compound  space group  system  theory  remark  result  measured
Lu4PtCd  F-43m, #216  -  r²SCAN  -  calculated occupied-unoccupied gap 0.000 eV  -
HfSnS4  Imma  -  LAK  -  mean atomic volume 24.0 Å³/atom  -
HfV2O6  C2/m, #12  -  PBEsol+DMFT  -  largest screened d-shell local moment in the paramagnetic phase 0.992 μB; instantaneous d-shell moment (maximum over sites) 1.577 μB  -
Rh2In2Sn  P4/mbm  (100) surface, 7.1 Å film  r²SCAN  -  near-Fermi-level density of states (DOS, window half-width ≈ 0.2 eV) 0.623 states/eV per atom  -
CdS  P42/mnm  (110) surface, 17.5 Å film  HSE06  -  conduction band minimum below the vacuum level 4.76 eV  CdS (P63mc): electron affinity = 4.8 eV (single crystal, photoemission)
Ba2Au4AgSi3  P-4m2, #115  neutral Ag on the Au site (site 2 of 3), 30-atom cell, chemical potentials of the pure elements  PBEsol  -  defect formation enthalpy ΔHf 0.49 eV  -
TaWSe4  Pmma, #51  -  r²SCAN+rVV10  -  mean atomic volume 21.4 Å³/atom  -
Ru4Rh3  P6_3/m, #176  (0001)-oriented surface, 8.5 Å thick film  HSE12  -  work function Φ 5.01 eV  -
orthorhombic copper germanate  -  substitutional B impurity at the Ge site, 1/8 substitution  r²SCAN+D3(BJ)  not the ground state  total magnetization of the cell 7 μB; largest on-site spin moment 0.661 μB  -
ordered AlP0.4As0.4Sb0.2  Cm, #8  (010)-oriented surface, 4.0 Å thick film  optB86b-vdW  -  conduction band minimum below the vacuum level 3.80 eV  -
ordered Cs0.5Na2.5Bi  P3m1, #156  (11-20)-oriented surface, 5.4 Å thick film  PBEsol  -  mean nearest-neighbour distance 3.190 Å; separation of the film's two opposite outermost atomic planes 3.834 Å; separation of the closest pair of atoms 2.992 Å  -
RuB  -  (10-10) film, about 12 Å thick, with C for the outermost B  HSE06  -  work function Φ 5.11 eV  -